Calculated properties

Crystal & Space group & Case & Functional & Result & lab value \\
\hline
ScN (scandium(III) nitride) & P6$_{3}$/mmc & started as P63/mmc & GGA-PBE & transverse speed of sound in a polycrystal 4.985 km/s; elastic Debye temperature 729.2 K & ScN (Fm-3m): Debye temperature 721 K \\
baddeleyite (zirconium oxide) & - & - & rigid-ion Morse (force field) & volume 12 Å³ per atom & volume 11.72 Å³/atom (diffraction) \\